manganese diselenide (Fd-3m, cubic) by HSE -> highest spin moment of any atom 3.608 μB; vs experimental value: MnSe2 (pyrite, Pa-3): ordered moment = 5 μB (for Mn)
Cu₂F₅FeO (P3₁, trigonal) by PBE+U -> highest spin moment of any atom 4.300 μB
RbMnSb (P4/nmm) by GGA-PBE -> highest spin moment of any atom 3.690 μB; vs experimental value: ordered moment = 4.22 μB (for Mn, at 9.9 K, by neutron diffraction)
NiHfF₆ (nickel hafnium fluoride) (Fm-3m, cubic) by GGA-PBEsol -> highest spin moment of any atom 1.746 μB
Sr₂HfMnO₆ (strontium hafnium manganese oxide) (P4/mmm, tetragonal), uniaxial strain ∥ [001]: -2% by GGA-PBEsol (remark: not the ground state) -> highest spin moment of any atom 2.772 μB
Bi₂I₂MnP₂ (R-3m, rhombohedral), under biaxial strain of -0.5% in the (0001) plane by LDA -> highest spin moment of any atom 3.967 μB, strain-induced change in total energy 0.369 meV/atom, mean in-plane stress σ_∥ (positive = tensile) -0.443 GPa
Br₃Cl₃V₂, two-dimensional crystal by PBEsol+U -> highest spin moment of any atom 1.997 μB
nickelous carbonate (R-3c, rhombohedral), under biaxial strain of -0.5% in the (0001) plane by r²SCAN -> highest spin moment of any atom 1.679 μB, strain-induced change in total energy 0.567 meV/atom, mean in-plane stress σ_∥ (positive = tensile) -1.694 GPa; vs experimental value: NiCO3 (R-3c): ordered moment = 1.9 μB (for Ni, at 4.5 K, by neutron diffraction, on a powder)
MgCr2S4 (Fd-3m), on the lattice of CdCr2S4 by r²SCAN -> highest spin moment of any atom 3.090 μB
BeGeMn₂O₄ (C222₁, orthorhombic) by r²SCAN -> highest spin moment of any atom 4.370 μB
mawbyite (As₂Fe₂H₂O₁₀Pb), ferromagnetic configuration by r²SCAN -> highest spin moment of any atom 3.953 μB
HfTi₂VO₈ (hafnium titanium vanadium oxide) (Cmmm, orthorhombic) by LDA -> highest spin moment of any atom 0.733 μB
SrMn₃Ni₄O₁₂ (strontium manganese nickel oxide) (Im-3, cubic) by r²SCAN -> highest spin moment of any atom 3.760 μB
lanthanum iron oxide (R3m, rhombohedral) by r²SCAN -> highest spin moment of any atom 3.917 μB; vs experimental value: LaFeO3 (orthorhombic perovskite, Pnma): ordered moment = 4.6 μB (for Fe)
InMnCl3 (R3m) by GGA-PBE (remark: not the ground state) -> highest spin moment of any atom 4.250 μB
Fe₄MnO₈ (iron manganese oxide) (C2/m, monoclinic) by PBE+U -> highest spin moment of any atom 4.540 μB